Calculations on neutral Si on the Ge site (site 8 of 15) in ordered Ge0.9375Si0.0625 (Pm) (32-atom supercell) with PBEsol yield a computed energy separation between the highest filled and lowest empty states of 0.000 eV. With r2SCAN, we obtain for a neutral Te vacancy (site 1 of 4) in SnGe4STe4 (Cm) (30-atom supercell) a computed energy separation between the highest filled and lowest empty states of 0.025 eV. Calculations on GeSc2Te4 (I-4m2) with LDA yield a computed energy separation between the highest filled and lowest empty states of 0.153 eV. Calculations on C substituting for N (site 3 of 3) in YSc4N5 (R-3m) (6.67% C) with revTPSS yield a computed energy separation between the highest filled and lowest empty states of 0.000 eV. Calculations on Sn replacing As (site 2 of 2) in Al8P3As2Sb3 (P3m1) (1 in every 6 substituted) with PBE yield a computed energy separation between the highest filled and lowest empty states of 0.000 eV. Calculations on B replacing Si (site 3 of 3) in ordered Sn0.25Si0.25Ge0.5 (P3m1) (1 in every 9 substituted) with PBE yield a computed energy separation between the highest filled and lowest empty states of 0.000 eV. Calculations on Ga replacing Ge (site 9 of 11) in Ge11Si (P3m1) (3.03% Ga doping) with GFN1-xTB (tight binding) yield a computed energy separation between the highest filled and lowest empty states of 0.000 eV. Calculations on Al substituting for Sn in MoSnSi (P3212) (1 in 9) with PBEsol yield a computed energy separation between the highest filled and lowest empty states of 0.000 eV. Calculations on the neutral H interstitial in ordered Si0.5Ge0.5 (P21) (32-atom supercell) with PBEsol yield a computed energy separation between the highest filled and lowest empty states of 0.000 eV. With PBEsol, we obtain for a neutral S vacancy (site 1 of 5) in Pb3Sn3S5Se (Cm) (36-atom supercell) a computed energy separation between the highest filled and lowest empty states of 0.000 eV. Calculations on a neutral Sn vacancy in ordered Sn0.25Si0.75 (R3m) (28-atom supercell) with PBE yield a computed energy separation between the highest filled and lowest empty states of 0.000 eV. Calculations on neutral As on the P site (site 3 of 4) in In4GaP4As (Cm) (30-atom supercell) with LDA yield a computed energy separation between the highest filled and lowest empty states of 0.000 eV. Calculations on a neutral Al-on-As antisite (next to 3 Al and 1 Ga) in GaAl3PAs3 (R3m) (32-atom cell) with LDA yield a computed energy separation between the highest filled and lowest empty states of 0.000 eV. Calculations on Ga replacing Al (site 1 of 4) in ordered AlP0.25As0.75 (R3m) (+3% (0001) biaxial strain ({111} of the parent cubic lattice), 1 out of 16 replaced) with PBE0@PBE yield a computed energy separation between the highest filled and lowest empty states of 2.448 eV. With PBE0@PBE, we obtain for N replacing O (site 5 of 5) in matteuccite (NaH3SO5) (10% N doping) a computed energy separation between the highest filled and lowest empty states of 5.271 eV, a total magnetic moment per cell of 1 μ_B and a largest local magnetic moment (spin contribution) of 0.331 μ_B. Calculations on N replacing O (site 2 of 2) in Ni3TeO6 (R3) (1 in every 24 substituted) with PBEsol (remark: not the ground state) yield a computed energy separation between the highest filled and lowest empty states of 0.021 eV. Calculations on As replacing Sn in ordered Si0.5Ge0.25Sn0.25 (R3m) (1 in every 7 substituted) with LDA yield a computed energy separation between the highest filled and lowest empty states of 0.000 eV. Calculations on Sb substituting for W in 2H-WSe2 (P63/mmc) (1 in 8) with HSE06 (remark: doubtful: the step to a band edge, which was taken from another method's bands, may not hold here) yield a computed energy separation between the highest filled and lowest empty states of 0.000 eV. Calculations on Cl replacing S in CdI2-type HfS2 (25% Cl doping) with LDA yield a computed energy separation between the highest filled and lowest empty states of 0.000 eV and a computed largest eigenvalue gap in the neighborhood of the Fermi level of 0.214 eV. When undoped HfS2 (1T layered, P-3m1) is measured, the band gap is 2.0 eV. With mBJ, we obtain for C replacing N in willemite-II Si3N4 (1 in every 16 substituted) a computed energy separation between the highest filled and lowest empty states of 2.525 eV. Calculations on neutral Se on the Mo site in ordered W0.5Mo0.5Se2 (P-3m1) (36-atom supercell) with optB88-vdW yield a computed energy separation between the highest filled and lowest empty states of 0.000 eV. Calculations on a neutral As vacancy (site 2 of 2) in Ga3PAs2 (P3m1) (24-atom cell) with PW91 (remark: doubtful: the moment doesn't fit the electron count, so bands are partly filled on this k-mesh) yield a computed energy separation between the highest filled and lowest empty states of 0.000 eV. With PBE, we obtain for N replacing O (site 6 of 6) in HfWO5 (hafnium tungsten oxide) (Pmm2) (5% N doping) a computed energy separation between the highest filled and lowest empty states of 0.051 eV. With PBEsol, we obtain for Mg replacing Zn in ordered Cd0.5Zn0.5O (P-4m2) (1 in every 8 substituted) a computed energy separation between the highest filled and lowest empty states of 0.040 eV. Calculations on HgZn2S2Se (P3m1) with PBE yield a computed energy separation between the highest filled and lowest empty states of 0.000 eV. Calculations on the neutral F interstitial in ordered InP0.25As0.75 (Pmm2) (32-atom supercell) with PBE yield a computed energy separation between the highest filled and lowest empty states of 0.000 eV. With LDA, we obtain for S replacing As in B2AsSb (R3m) (14.3% S doping) a computed energy separation between the highest filled and lowest empty states of 0.000 eV. With r2SCAN, we obtain for Ge8CoSi23 (I-42m) a computed energy separation between the highest filled and lowest empty states of 0.000 eV. Calculations on neutral Ga on the B site (site 3 of 4) in Ga3B4As7 (Cm) (42-atom supercell) with HSE06@PBE (remark: doubtful) yield a computed energy separation between the highest filled and lowest empty states of 1.022 eV. With PBEsol, we obtain for C replacing As in wurtzite InAs (1-in-18 doping, with -2% equibiaxial strain parallel to (0001)) a computed energy separation between the highest filled and lowest empty states of 0.000 eV. With PBE, we obtain for La replacing Ba in BaGaGeH (Cm) (doped with 16.7% lanthanum and biaxially strained by +4.5% in the (11-20) plane) a computed energy separation between the highest filled and lowest empty states of 0.000 eV. With rev-vdW-DF2, we obtain for a neutral S vacancy in WMoSTe3 (P3m1) (24-atom supercell) a computed energy separation between the highest filled and lowest empty states of 0.000 eV.